According to PBEsol, Co4IrTa (F-43m) (under biaxial strain of +0.75% in the (001) plane) has a net magnetization of 0.87 μ_B/atom.
According to r2SCAN+D3(BJ), C3H5N9 (P-1) (at 1.5 GPa) has a computed energy band gap of 3.40 eV.
According to rSCAN, Mg2SnY3 (P-3m1) (under biaxial strain of +2.4% in the (0001) plane) has a density of states within about 0.2 eV of the Fermi energy of 0.630 states/eV per atom.
According to HSE03, SSb2Se2 (P-3m1) has a computed Eg^dir of 0.230 eV. When SSb2Se2 (alloy, Pnma) is measured, the band gap is 1.25 eV (nanostructure, optical absorption).
According to PBEsol, BeMg3S2Se2 (R3m) (under biaxial strain of -0.75% in the (10-10) plane) has an effective mass of electrons of 0.24 m_e.
At the r2SCAN level, As3GaIn4Sb2 (Imm2) shows a computed energy band gap of 0.00 eV.
At the PBEsol level, As2Cd2Sr (P-3m1) shows a bulk elastic modulus of 54 GPa.
At the r2SCAN+rVV10 level, PbSe8SrW2 (I-4) shows a hole effective mass (harmonic mean over directions) of 1.026 m_e.